DFT results

## monoclinic ZnIrCl6 in C2
r²SCAN+rVV10 results
Ir quadrupolar coupling magnitude: 82.4 MHz
highest NQR transition frequency for Ir: 41.2 MHz

## PdAu2Sb6 in P-31m
r²SCAN+rVV10 results
Au quadrupolar coupling magnitude: 33.9 MHz
highest NQR transition frequency for Au: 17.0 MHz

## monoclinic V2O5 in Cc
r2SCAN results
S_vib(50 K): 11.2 J/(mol K)

## amorphous La2O3, C on La's site, mean over sites, Fermi level at the valence band's top, against graphite and double hcp La
r2SCAN results
remark: the same calculation in HSE06 failed its lab check; a learned potential made the glass
formation energy E^f[X^q] at q = +1: 3.61 eV
formation energy E^f[X^q] at q = 0: 6.94 eV
formation energy E^f[X^q] at q = -1: 8.79 eV

## hexagonal La2Au3Al6 in P-62m
r2SCAN results
principal EFG component Vzz at the Au site: -5.26 ×10²¹ V/m²
asymmetry parameter η of the Au EFG tensor: 0.03

## SrAg2SnS4 in I222
r2SCAN results
square root of the a-axis mean-square displacement of Ag at 298 K: 0.131 angstrom
Ag rms displacement from equilibrium along b, ⟨u_b²⟩^(1/2), at 298 K: 0.163 angstrom
√⟨u_c²⟩ of Ag at 298 K: 0.179 angstrom
square root of the a-axis mean-square displacement of Sr at 298 K: 0.155 angstrom
Sr rms displacement from equilibrium along b, ⟨u_b²⟩^(1/2), at 298 K: 0.149 angstrom
√⟨u_c²⟩ of Sr at 298 K: 0.115 angstrom

## tetragonal KAg2SbS4 in I-42m
revTPSS results
a-axis lattice constant: 6.883 angstrom
c lattice constant: 8.549 angstrom
lab value: a = 6.886, c = 8.438 Å (diffraction)

## monoclinic CrVO4 in C2/m
r²SCAN+U results
elastic constant C46: -2.2 GPa